Within DFT-PBEsol, ordered Ga0.5Al0.5Sb in P3m1, #156 (under biaxial strain of -1% in the (10-10) plane) is found to have a volume of 28.5 Å³ per atom.
As measured, CsCdCl3 (6-layer polytype, P63/mmc) has a formation enthalpy of -1.81 eV/atom (powder, 298.1 K, solution calorimetry). cubic cesium cadmium chloride was studied in SevenNet-0 (machine-learned potential), where its formation energy equals -1.56 eV per atom.